## Sn2Se (P63/mmc, #194)
MACE-MPA-0 (machine-learned potential) results
formation energy from the elements: -0.12 eV/atom

## lead(II) oxide (Fm-3m, #225)
r2SCAN results
V/N: 17.7 Å^3/atom
measured: PbO (P4/nmm): volume 19.84 Å³/atom (diffraction)